DFT results

compound & space group & case & functional & result & measured \\
\hline
TcRb$_{2}$CsO$_{4}$ & No. 82 & - & PBEsol+SOC & computed lowest direct bandgap 1.134 eV & - \\
MgPb$_{3}$S$_{4}$ & No. 25 & - & r2SCAN & computed lowest direct bandgap 0.785 eV & - \\
Ag$_{3}$ScAs$_{2}$O$_{8}$ & No. 12 & under biaxial strain of +2.4% in the (100) plane & DD-PBE0 & computed lowest direct bandgap 3.332 eV & - \\
MgMoN2 & P63/mmc & - & HSE06 & computed lowest direct bandgap 2.389 eV & - \\
C$_{8}$H$_{20}$Cu$_{2}$I$_{2}$N$_{4}$S$_{4}$ & No. 2 & - & HSE06+D3(BJ) & computed lowest direct bandgap 3.205 eV & - \\
Cd$_{3}$HgSe$_{2}$Te$_{2}$ & No. 156 & - & r2SCANh & computed lowest direct bandgap 0.629 eV & - \\
Sc$_{2}$CaO$_{4}$ & No. 62 & [100]–[010] shear strain: +1.8% & HSE06 & computed lowest direct bandgap 5.217 eV & - \\
Ne & No. 225 & - & mTASK & computed lowest direct bandgap 19.02 eV & Ne (Fm-3m): band gap 21.58 eV (at an unstated temperature, by optical transmission, on a film) \\
α-PbO & - & - & r2SCAN+rVV10 & computed lowest direct bandgap 2.666 eV & smallest direct gap 2.84 eV (300 K, optical absorption) \\
Be$_{2}$BO$_{3}$H & No. 167 & - & HSEsol & computed lowest direct bandgap 7.573 eV & - \\
Bi$_{2}$Si$_{3}$O$_{9}$ & No. 176 & -2.4% uniaxial deformation along [1$\bar{1}$00] & PBEsol & computed lowest direct bandgap 3.427 eV & - \\
Fe$_{2}$As$_{2}$N$_{3}$Br$_{3}$ & No. 1 & - & LDA & computed lowest direct bandgap 0.302 eV & - \\
C3S8 & P-1 & at 1 GPa & r2SCAN & computed lowest direct bandgap 1.707 eV & - \\
PdCs$_{2}$Te$_{2}$ & No. 71 & - & LAK & computed lowest direct bandgap 1.629 eV & - \\
tetragonal GaAgS$_{2}$ & - & - & HSE06 & computed lowest direct bandgap 2.273 eV; direction-averaged hole mass m$_{h}$ (harmonic mean) 0.564 m0 & band gap 2.7 eV (chalcopyrite, 298 K) \\
C$_{6}$H$_{6}$IP & No. 11 & at 2 GPa & RS-DDH & computed lowest direct bandgap 4.559 eV & - \\
YAlGeO5 & Pbam & +3.38% shear strain between [100] and [001] & LAK & computed lowest direct bandgap 5.032 eV & - \\
NiAs-type MgTe & No. 194 & - & M06 & computed lowest direct bandgap 3.684 eV & MgTe (F-43m): band gap 3.5 eV (quoted in the Experimental column of Table 1) \\
MoBa$_{2}$O$_{5}$ & No. 107 & - & DD-r2SCANH & computed lowest direct bandgap 6.054 eV & - \\
AlCuBr$_{4}$ & No. 82 & same cell size and shape as CuGaBr$_{4}$ & B1WC & computed lowest direct bandgap 4.040 eV & unstrained AlCuBr4 (P-42c): optical gap 4.39 eV (powder, diffuse reflectance onset) \\
SnAl$_{4}$SiSe$_{2}$ & No. 82 & - & LDA & computed lowest direct bandgap 1.045 eV & - \\
Pt$_{2}$SSe & No. 115 & - & HSE12s & computed lowest direct bandgap 1.687 eV & - \\
MoCaBa$_{2}$O$_{6}$ & No. 87 & - & HSE06 & computed lowest direct bandgap 3.609 eV & - \\
CO2 & Pbcn & at 2 GPa & HISS & computed lowest direct bandgap 9.506 eV & - \\